Computed values

When tetragonal MgMoAu2 [P4/mmm] (on the lattice of MgMoIr2) is calculated with GGA-PBEsol, the average DOS within approximately ±0.2 eV of the Fermi level is 0.420 states/eV per atom and the mean magnitude of the group velocity on the Fermi surface is 5.771 10⁵ m/s.
When tetragonal Sr2AlO4 [I4/mmm] is calculated with HSE (remark: without LO-TO splitting), the top zone-centre optical mode is 601 1/cm.
We ran PBE0@PBE on rhombohedral KLaSe2 [R-3m] (on the lattice of RbLaSe2) and found that its calculated bandgap energy is 3.8 eV.
We ran SevenNet-0 (machine-learned potential) on MoCuAl [Fmmm] (remark: doubtful: it relaxed to a cell whose proportions differ from the given one's by over 8%; without LO-TO splitting) and found that its top zone-centre optical mode is 345 1/cm.
When tetragonal LiAgAl2Se4 [I-4] is calculated with PET-MAD-S 1.6 (machine-learned potential), the E_form is -1.0 eV/atom.
When trigonal SnGeSi4 [P3m1] (+1.6% uniaxial strain along [0001]) is calculated with GFN1-xTB (tight binding) (remark: without LO-TO splitting), the top zone-centre optical mode is 452 1/cm.
When orthorhombic WVTe4 [Amm2] is calculated with r2SCAN+rVV10, the magnetic moment per atom is 0.2 μ_B/atom.
When MgLuCu3Ag [R3m] (on the lattice of MgScCu3Ag) is calculated with r2SCAN+SOC, the average DOS within approximately ±0.2 eV of the Fermi level is 0.466 states/eV per atom.
When tetragonal K3Au2I [P4/mmm] is calculated with r²SCAN, the CBM effective mass is 0.34 m0.
We ran DFT-LDA on tetragonal InSb2O4Br [P4/mmm] and found that its average volume per atom is 15 Å³ per atom.
We ran r²SCAN on tetragonal Bi2O2Se [I4/mmm] (+1.5% uniaxial strain along [001]) and found that its lowest zone-center optical phonon frequency (negative if imaginary) is 11.44 1/cm.
When monoclinic VP2 [C2/m] (-0.8% uniaxial strain along [001]) is calculated with HSE, the calculated bandgap energy is 0.0 eV.
We ran HSE on MgLa2SnO6 [R-3] and found that its average volume per atom is 13 Å³ per atom.
When orthorhombic ordered Si0.5Ge0.5 [Pmm2] is calculated with HSE, the calculated smallest valence-to-conduction band gap at the same k-point is 1.212 eV.
We ran MACE-MPA-0 (machine-learned potential) on MgSc2Au [P4/mmm] and found that its VRH shear modulus G is 34.03 GPa, its Hill Young's modulus EH is 87.48 GPa, its elastic modulus C11 is 106.7 GPa, its elastic modulus C12 is 60.94 GPa, its elastic modulus C13 is 49.89 GPa and its elastic modulus C33 is 84.16 GPa.
When tetragonal ordered FrNaTe0.75Se0.25 [I4mm] (+2% uniaxial strain along [110]) is calculated with HISS, the lowest zone-center optical phonon frequency (negative if imaginary) is 26.82 1/cm.
We ran GGA-PBEsol on tetragonal YPt3B [P4mm] and found that its lowest zone-center optical phonon frequency (negative if imaginary) is 87.33 1/cm, its e-ph resistivity at room temperature (I ∥ ab) is 10.63 μΩ·cm, its c-axis electron-phonon resistivity at room temperature is 8.644 μΩ·cm, its dimensionless electron–phonon coupling λel-ph is 0.150 and its mean free path le of conduction electrons at room temperature is 23.91 nm.
We ran vdW-DF-C09 on cubic SrCaAuSb [F-43m] and found that its calculated smallest valence-to-conduction band gap at the same k-point is 0.478 eV.
We ran GFN1-xTB (tight binding) on 8H-SiC (+1.5% uniaxial strain along [1-100]) and found that its average volume per atom is 11 Å³ per atom. As measured, unstrained SiC (8-layer polytype, P63mc) has a volume of 10.34 Å³/atom (diffraction).
We ran MACE-MPA-0 (machine-learned potential) on cubic ZrAgIn [F-43m] and found that its K0 is 83 GPa.
We ran PET-OMAD-S (machine-learned potential) on cubic Ca2PtAu [Fm-3m] (remark: without LO-TO splitting) and found that its top zone-centre optical mode is 218 1/cm.
When tetragonal Ru4Zn2GaGe [P4/mmm] is calculated with GGA-PBEsol, the average DOS within approximately ±0.2 eV of the Fermi level is 1.068 states/eV per atom, the VRH shear modulus G is 97.62 GPa, the Hill Young's modulus EH is 256.1 GPa, the elastic modulus C11 is 381.3 GPa, the elastic modulus C12 is 115.9 GPa and the elastic modulus C13 is 184.8 GPa.
When monoclinic ordered BaZn1.5Cd0.5O3 [C2] is calculated with GGA-PBEsol, the calculated bandgap energy is 1.2 eV.
We ran HSE06+D3 on LiScI4 [P2/m] and found that its calculated bandgap energy is 2.6 eV.